Simulation summary

βII-lithium orthovanadate / PBEsol / V/N 10.5 Å³/atom; vs expt.: volume = 10.65 Å³/atom (diffraction)
triclinic NiIn3V4O16 (P-1, #2) / r2SCAN+U / V/N 12.9 Å³/atom
orthorhombic CaCo3 (Cmcm, #63) / r2SCAN / V/N 16.4 Å³/atom
Al5As3Se3 (Pmc21) / r2SCAN+rVV10 / V/N 23.9 Å³/atom
tetragonal sodium tetrafluorobromate (I-4, #82) / r2SCAN / V/N 18.1 Å³/atom
cubic SrPd3O4 (Pm-3n, #223) / r2SCAN+rVV10 / V/N 12.3 Å³/atom; vs expt.: volume = 12.36 Å³/atom (diffraction)
SrBe4O5 (P21/c) / r2SCAN / V/N 9.7 Å³/atom
monoclinic CuGaSi2O6 (C2/c, #15) / r2SCAN / V/N 10.4 Å³/atom
orthorhombic ScNi2P2 (Pnma, #62) / r2SCAN / V/N 14.2 Å³/atom
tetragonal Zr3Co34Ga33 (P4/m, #83) / r2SCAN / V/N 12.2 Å³/atom
CsHf4Ge4Te4 (Cmmm) / r2SCAN+rVV10 / V/N 27.3 Å³/atom
monoclinic Ru3O3F8 (C2/c, #15) / r2SCAN / V/N 13.9 Å³/atom
monoclinic Mg2Nb2O7 (C2/m, #12) / HSE06 / V/N 13.5 Å³/atom
rhombohedral Pr2Ni15 (R-3m, #166) / r2SCAN / V/N 12.7 Å³/atom
orthorhombic La3PaO7 (Cmcm, #63) / r2SCAN+rVV10 / V/N 16.3 Å³/atom
orthorhombic TaMo2Ga2B4 (Pmma, #51) / r2SCAN / V/N 10.8 Å³/atom
triclinic ordered Cs2NiTe2.5S0.5 (P1, #1) / r2SCAN+rVV10 / V/N 36.1 Å³/atom
tetragonal BaAl3Ge (P4/mmm, #123) / r2SCAN / V/N 23.6 Å³/atom
orthorhombic Ti6Fe5In2 (Cmmm, #65) / PBEsol / V/N 14.2 Å³/atom
ZrNS (R-3m) / r2SCAN / V/N 15.9 Å³/atom
monoclinic ordered Ga0.5Al0.5S (C2/c, #15) / r2SCAN+rVV10 / V/N 23.3 Å³/atom
trigonal ordered LiMo3Se1.5S1.5 (P-3, #147) / r2SCAN+rVV10 / V/N 19.5 Å³/atom
Mg2Ti3Pd17Au6 (R-3m) / r2SCAN / V/N 15.5 Å³/atom
rhombohedral Sc4TaC3SBr (R3m, #160) / r2SCAN / V/N 14.8 Å³/atom
orthorhombic NiOsIr (Imm2, #44) / r2SCAN / V/N 12.9 Å³/atom
cubic TlIn7P8 (F-43m, #216) / r2SCAN+rVV10 / V/N 25.7 Å³/atom
Cu2HgO4 (Pbcm) / r2SCAN / V/N 11.5 Å³/atom
orthorhombic ordered PtGe0.5Si0.5 (Pmn21, #31) / r2SCAN / V/N 15.7 Å³/atom
Hf7ZrO16 (I-4m2) / r2SCAN / V/N 11.1 Å³/atom
trigonal Hf3InGaB3 (P321, #150) / r2SCAN / V/N 14.8 Å³/atom
orthorhombic ordered Cs1.875Na0.125PdI2Cl4 (Imm2, #44) / HSEsol / V/N 32.5 Å³/atom
hexagonal ThRuZnH2 (P63/mmc, #194) / PBEsol / V/N 13.0 Å³/atom